Simulation summary

Task: estimate the SCAN+rVV10 result for ordered AlAs0.5Sb0.5 (#115).
Answer: ΔHf -0.35 eV per atom

Task: estimate the HSE result for Ir5Pt (#65) ((001)-plane biaxial strain: -1%).
Answer: calculated band gap 0.00 eV

Q: What does r²SCAN give for NbIrCo (#194) (uniaxial strain ε = +3.6% along [11-20])?
A: The lowest optical-branch frequency at the BZ center (negative for an imaginary mode) is 81.73 cm-1.

In the lab, unstrained CdTe (F-43m) shows a highest zone-centre phonon of 141 cm⁻¹ (Raman scattering).
Task: estimate the HSE result for cadmium telluride (uniaxial strain ε = -0.8% along [110]) (remark: without LO-TO splitting).
Answer: maximum zone-center phonon frequency (no LO-TO splitting) 137 cm-1